DFT results

Crystal  Symmetry  Case  Theory  Remark  Result  observed
Pt6ZnSb  P4/mmm  -1.2% biaxial strain in the (001) plane  PBEsol  -  density of states within about 0.2 eV of the Fermi level 0.518 states/eV per atom; energy relative to the unstrained cell 4.003 meV/atom; mean in-plane stress, positive in tension -3.518 GPa  -
HfPtS4  P1  -  rev-vdW-DF2  doubtful  mean electron mass 0.78 electron masses  -
W3Si5C8  P3m1, #156  -  PET-OMAD-S (machine-learned potential)  -  bulk modulus 223 GPa  -
Hf4TaNbSe6Te6  P1, #1  -  MS0  doubtful: it includes the strain energy of another functional's geometry  energy of formation -0.87 eV per atom  -
Hf10Ga6N  P-31m, #162  shear strain of +0.75% between the [11-20] and [1-100] directions  r²SCAN  -  density of states within about 0.4 eV of the Fermi level 0.606 states/eV per atom; energy relative to the unstrained cell 0.222 meV/atom; shear stress 0.564 GPa  -
TiIrO3  R-3m, #166  -  PET-OMat-S (machine-learned potential)  without LO-TO splitting  top optical phonon 754 cm⁻¹  -
Fe6Si  R-3m, #166  external pressure of 5 GPa  PBEsol  -  lattice constant a 3.891 Å; lattice constant c 16.84 Å; density 8.192 g/cm³; mean distance to the nearest neighbour 2.375 Å; shortest distance from Fe to its first shell of neighbours 2.371 Å; longest distance from Fe to its first shell of neighbours 2.435 Å  -
Ba2PtNiS6  Fm-3m, #225  -  LDA  -  density of states within about 0.2 eV of the Fermi level 1.181 states/eV per atom  -
MnWC2  P6_3/mmc, #194  -  PBEsol  without LO-TO splitting  top optical phonon 761 cm⁻¹  -
MnTi2Se4  C2/m, #12  magnetic ordering: UUD  PBEsol  -  net moment 0.17 μB per atom  -
CaAuP  P6_3/mmc, #194  -  BLYP  -  energy of formation -0.96 eV per atom  -
SiGa  I-4m2, #119  -  PET-MAD-S 1.6 (machine-learned potential)  -  volume 16.8 Å³ per atom  -
Cs2Ca2PAs  P4mm  -  MACE-MPA-0 (machine-learned potential)  -  shear modulus (Hill average) 11.42 GPa; Young's modulus (Hill average) 29.54 GPa; elastic constant C11 49.43 GPa; elastic constant C12 11.24 GPa; elastic constant C13 17.80 GPa; elastic constant C33 27.17 GPa  -
LiGaC4N4  P-43m  -  PBEsol  -  static permittivity 2.9  -
Sc2BiSbTe6  Cm, #8  -  PET-OMat-S+D3(BJ) (machine-learned potential)  without LO-TO splitting  top optical phonon 234 cm⁻¹  -
Ti2Cr2C3N  R-3m, #166  -  PBEsol  -  energy of formation -0.69 eV per atom  -
BaMnSb2  P4/nmm, #129  -  LDA  -  largest spin moment on one atom 3.403 μB  BaMnSb2 (I4/mmm): ordered moment 3.95 μB (for Mn, at 4 K, by neutron diffraction, on a single crystal)
C10H6S2  P-1, #2  external pressure of 1 GPa  HSE06+D3  -  longest distance from S to its first shell of neighbours 1.726 Å; change in volume -7.607 %  -
In2GaAlN4  Imm2  +1% biaxial strain in the (001) plane  PBEsol+D3  -  hole mass (harmonic mean over directions) 0.694 m_e  -
Ag2CuPS4  Fmm2, #42  -  DD-RSH-CAM  -  calculated band gap 2.27 eV  -
quaternary Heusler MnFeCoGa  -  (001)-plane biaxial strain: +1.5%  PBEsol+DMFT  -  calculated band gap 0.00 eV  -
Nb2CoAl3  R-3m  -  HSE06  -  elastic constant C33 318.1 GPa; elastic constant C44 112.8 GPa; Poisson's ratio (Hill average) 0.244; longitudinal speed of sound in a polycrystal 7.203 km/s; transverse speed of sound in a polycrystal 4.189 km/s; elastic Debye temperature 566.4 K  -
AgAu4PdSn2  Pm, #6  ordering with Pm symmetry, 56% of pairs unlike  PBEsol  -  density of states within about 0.4 eV of the Fermi level 0.336 states/eV per atom; energy relative to the Pmm2 order 1.804 meV/atom  -
Hg3SSe2  P3m1, #156  constrained to the Cd3SSe2 lattice  HSE12  -  calculated smallest direct gap 0.177 eV  -